Computed values

Within HSE, CdZnHg₂STe₃ (space group No. 38) (-2.4% (001) biaxial strain, out-of-plane dimension fixed) is found to have a computed smallest direct gap of 0.753 eV, an energy difference ΔE with respect to the unstrained lattice of 12.36 meV/atom and an average of the two in-plane principal stresses (tension taken as positive) of -2.672 GPa.
Sb₃Se₂ (space group No. 166) (-3.6% (0001) biaxial strain, out-of-plane dimension fixed) was studied in LDA, where its DOS within ~0.2 eV of EF equals 0.561 states/eV per atom, its energy difference ΔE with respect to the unstrained lattice equals 27.95 meV/atom and its average of the two in-plane principal stresses (tension taken as positive) equals -5.141 GPa.
PtNiCu₂Al₄ (space group No. 47) was studied in WC, where its DOS within ~0.2 eV of EF equals 0.233 states/eV per atom.
Experiment gives MgZn2O3 (alloy, P63mc) a band gap of 3.99 eV (film, optical transmission). MgZn2O3 (space group I4/mmm) (+0.75% biaxial strain in the (001) plane) was studied in LDA, where its computed energy gap equals 1.57 eV.
GaB3As2PSb (space group Cm) was studied in HSE12s, where its effective mass of electrons equals 0.30 m0.
Within r²SCAN, Rb4RuO4 (space group C2/m) (+3.38% shear strain between [100] and [010]) is found to have a net spin moment of 0.22 μB per atom.
Within PET-OMat-S (machine-learned potential), TaTiN₂ (space group No. 36) is found to have an average volume per atom of 10.4 Å³/atom.
Rh4NiAu (space group P4/mmm) was studied in MACE-MPA-0 (machine-learned potential), where its E_form equals 0.10 eV atom⁻¹.
Within evGW0@r²SCAN, NaCaAs (space group No. 216) is found to have a computed energy gap of 2.77 eV.
Within SevenNet-0 (machine-learned potential), Zr₃TeSe₂ (space group No. 155) is found to have an isotropic shear modulus μ (Hill approximation) of 40.17 GPa, a VRH-averaged elastic modulus E of 107.0 GPa, a highest phonon frequency at q = 0 for the cell used in the calculation of 207.0 cm⁻¹, an alloy formation enthalpy from the P6̄m2 parent compounds ZrTe and ZrSe of 29.62 meV/atom, a Poisson's ratio (Voigt–Reuss–Hill average) of 0.332 and a longitudinal wave velocity of the polycrystalline aggregate of 4.751 km s⁻¹.
D019 Fe₃Sn (+2.4% isotropic strain within the (0001) plane) was studied in GGA-PBEsol, where its lowest q = 0 optical phonon frequency ν_opt (minus sign if imaginary) equals 102.0 cm⁻¹.
Within GGA-PBEsol, CdZn2S2Se (space group I-4m2) (at 2 GPa) is found to have an average volume per atom of 21.5 Å³/atom.